First-principles data

When RbBiS2 [R-3m] is calculated with PBE, the CBM effective mass is 0.25 m0.

When Cu2SSe [P3m1] is calculated with PET-OMat-S (machine-learned potential), the min. optical phonon freq. at Γ (imag. as negative) is -37.93 cm^-1.

When Co₂Ag [P4/mmm] is calculated with MACE-MPA-0 (machine-learned potential), the formation energy is 1.14 eV/atom.

We ran RPBE on HfZr₂TiO₈ [C222] (+3.6% biaxial strain in the (001) plane) and found that its computed band gap is 3.09 eV.

When SnGeO₄ [Cmmm] (+2% biaxial strain in the (001) plane) is calculated with PBE0@PBE, the computed band gap is 3.27 eV.

We ran PBE on Pb₃CdSeTe₃ [Pmmm] (-1.2% uniaxial strain along [010]) (remark: doubtful) and found that its elastic strain energy is 1.612 meV/atom.

We ran PBEsol on Cu₃Br₂I [I4/mmm] (remark: doubtful) and found that its density of states within about 0.2 eV of the Fermi energy is 0.183 states/eV per atom.

We ran r2SCAN on zinc-blende SiSn and found that its computed band gap is 0.77 eV.

We ran PBEsol on Ti₄VN₅ [Immm] and found that its unit-cell edge length a is 2.956 Å, its lattice parameter b is 4.183 Å, its c lattice constant is 14.77 Å, its density is 5.682 g/cm3 and its nearest-neighbor distance averaged over all atoms is 2.080 Å.

When Sr₂HfTiO₆ [P4/mmm] is calculated with mBJ (remark: doubtful), the hole effective mass (harmonic mean over directions) is 1.596 m0.

As measured, Zr3O (R-3c) has a = 5.63, c = 15.592 Å (diffraction). We ran PBE on Zr₃O [R-3c] and found that its unit-cell edge length a is 5.660 Å, its c lattice constant is 15.63 Å, its density is 6.654 g/cm3 and its nearest-neighbor distance averaged over all atoms is 2.275 Å.

When Fe₅Co₃Pd₂ [P4/mmm] is calculated with PET-OMat-S (machine-learned potential), the cell volume per atom is 12.4 Å^3/atom.

We ran PET-OMAD-S (machine-learned potential) on La₂CuAl [P4/mmm] (remark: doubtful: it relaxed to a cell whose proportions differ from the given one's by over 8%) and found that its cell volume per atom is 24.0 Å^3/atom.

When In4NAs3 [Pmm2] (+2% biaxial strain in the (010) plane, other dimensions held) is calculated with PBE (remark: doubtful: the average over energy may be far from the value at the Fermi level itself, and can even change the other way), the density of states within about 0.2 eV of the Fermi energy is 0.044 states/eV per atom.

We ran PBE on AuCu₂AsSe₃S [Cm] (-1.5% uniaxial strain along [001]) and found that its cell volume per atom is 22.6 Å^3/atom.

We ran PW91 on rock-salt CsCl [Fm-3m] (remark: doubtful) and found that its hole effective mass (harmonic mean over directions) is 1.851 m0.

In the lab, KBiS2 (alloy, Fm-3m) shows a band gap of 1.23 eV (diffuse reflectance). When KBiS2 [R-3m] is calculated with LDA, the computed min. direct gap is 1.637 eV.

We ran HSE06@PBE on Mg₄CdSnO₆ [P-3m1] and found that its computed min. direct gap is 1.729 eV.

We ran MACE-MPA-0 (machine-learned potential) on Nb₃CO₂ [P-3m1] and found that its Voigt–Reuss–Hill shear modulus is 58.08 GPa, its Young's modulus (Voigt–Reuss–Hill average) is 161.2 GPa, its single-crystal elastic constant C11 is 352.8 GPa, its single-crystal elastic constant C12 is 194.8 GPa, its single-crystal elastic constant C13 is 192.0 GPa and its single-crystal elastic constant C33 is 295.6 GPa.

We ran r2SCAN on SnSi₇ [Amm2] and found that its cell volume per atom is 21.7 Å^3/atom.

We ran PBEsol on Cs₂SnSiO₄ [P-3m1] (on the lattice of Cs2PbSiO4) and found that its density of states within about 0.2 eV of the Fermi energy is 0.374 states/eV per atom.

We ran LDA on AgTl [P4/mmm] and found that its min. optical phonon freq. at Γ (imag. as negative) is 81.54 cm^-1.

We ran rev-vdW-DF2 on Sn₂Te₃S [Cm] and found that its cell volume per atom is 29.3 Å^3/atom.

We ran LDA on Ta₅Nb [Pmmm] and found that its density of states within about 0.2 eV of the Fermi energy is 1.039 states/eV per atom.